Computed values

ordered Hf$_{0.5}$Zr$_{0.5}$O$_2$ in Pc, +2.4% uniaxial strain parallel to [010] by MACE-MPA-0 (machine-learned potential) → volume 11.7 Å³/atom
ZrHfGeN in R3m, +1.5% uniaxial strain parallel to [0001] by PET-OMat-S (machine-learned potential) → volume 15.9 Å³/atom
ordered CdS$_{0.5}$Se$_{0.5}$ in Cm by PBEsol → volume 26.5 Å³/atom
tungsten triselenide (WSe$_3$) in P4/nmm by rev-vdW-DF2 → volume 34.1 Å³/atom
Hf4PtS2Se8 in P3m1 by r²SCAN+D3(BJ) → volume 23.9 Å³/atom
C11b tungsten disilicide by AM05 → volume 13.3 Å³/atom; vs experiment: volume = 13.48 Å³/atom (diffraction)
ZrTiSi4 in F222, +1.6% biaxial strain in the (010) plane by optB86b-vdW → volume 15.8 Å³/atom
MoCu$_5$ in R$\bar{3}$c by r²SCAN+rVV10 → volume 12.2 Å³/atom